Computed values

Q: What does DFT (PBEsol) give for orthorhombic Zn2CuNb (Cmmm, orthorhombic)?
A: The mean atomic volume is 13.9 Å^3/atom.

Task: estimate the hybrid DFT (HSE06) result for In2AlGaS4 (P1).
Answer: mean atomic volume 26.4 Å^3/atom

Q: What does DFT (r2SCAN) give for tetragonal ordered PbSe0.5Te0.5 (I-42d, tetragonal)?
A: The mean atomic volume is 43.9 Å^3/atom.

Q: What does DFT (LDA) give for tetragonal GaPtCoTi (I-4m2, tetragonal) (at 2 GPa)?
A: The mean atomic volume is 12.9 Å^3/atom.

Task: estimate the PET-MAD-S 1.6 (machine-learned potential) result for Rb2ThAu2Se4 (C2/m).
Answer: mean atomic volume 28.8 Å^3/atom

Task: estimate the PET-OMat-S (machine-learned potential) result for Zn5S3SeTe (R3m).
Answer: mean atomic volume 22.6 Å^3/atom

Q: What does rMS-RPBEl give for tetragonal Ti2YN3 (I4/mmm, tetragonal) (at 4.5 GPa)?
A: The mean atomic volume is 11.2 Å^3/atom.

Q: What does DFT (PBEsol) give for KMgSbCl6 (P312)?
A: The mean atomic volume is 29.4 Å^3/atom.

Q: What does WC give for tetragonal Sn2ZnCdAs4 (I-4, tetragonal)?
A: The mean atomic volume is 26.4 Å^3/atom.

Q: What does DFT (r2SCAN) give for tetragonal GaInAsSb (P4mm, tetragonal) (+0.75% (001) biaxial strain)?
A: The mean atomic volume is 26.3 Å^3/atom.

Q: What does rev-vdW-DF2 give for orthorhombic ordered MgP0.5Sb1.5 (Cmc21, orthorhombic)?
A: The mean atomic volume is 31.4 Å^3/atom.

Task: estimate the DFT (PBEsol) result for elpasolite Rb2NaAlF6 (Fm-3m).
Answer: mean atomic volume 14.3 Å^3/atom

Task: estimate the PET-MAD-S 1.6 (machine-learned potential) result for Zn4SiGe3N8 (P1).
Answer: mean atomic volume 11.1 Å^3/atom

Task: estimate the TPSS result for orthorhombic ZrTa2Si6 (C222, orthorhombic).
Answer: mean atomic volume 15.0 Å^3/atom

Task: estimate the GFN1-xTB (tight binding) result for zincblende Sn0.5Ge0.5 (+1.5% (001) biaxial strain).
Answer: mean atomic volume 28.6 Å^3/atom

Task: estimate the LAK result for monoclinic GeHfN2O (Cm, monoclinic).
Answer: mean atomic volume 17.8 Å^3/atom

Task: estimate the DFT (r2SCAN) result for tetragonal RuTi (P4/mmm, tetragonal).
Answer: mean atomic volume 14.4 Å^3/atom
Experimentally, RuTi (Pm-3m) has a volume of 14.47 Å³/atom (diffraction).

Task: estimate the DFT (LDA) result for rhombohedral BiGeSbSe4 (R3m, rhombohedral).
Answer: mean atomic volume 24.9 Å^3/atom

Task: estimate the BLYP result for InGa3Al2N6 (P3m1).
Answer: mean atomic volume 12.5 Å^3/atom

Task: estimate the hybrid DFT (HSE06) result for tetragonal SnCu4 (I4/m, tetragonal) (-1.6% (001) biaxial strain).
Answer: mean atomic volume 13.8 Å^3/atom

Q: What does MACE-MPA-0 (machine-learned potential) give for Fe9SnSi2 (Immm)?
A: The mean atomic volume is 12.0 Å^3/atom.

Q: What does optB86b-vdW give for rhombohedral AlAcF6 (R-3m, rhombohedral) (at 8 GPa)?
A: The mean atomic volume is 11.5 Å^3/atom.

Q: What does DFT (PBEsol) give for hexagonal Ga2InAs3 (P63mc, hexagonal)?
A: The mean atomic volume is 24.5 Å^3/atom.

Q: What does DFT (PBEsol) give for cubic niobium monoxide (Pm-3m, cubic) (at 5 GPa)?
A: The mean atomic volume is 12.0 Å^3/atom.
In the lab, NbO (Pm-3m) at ambient pressure shows a volume of 12.44 Å³/atom (diffraction).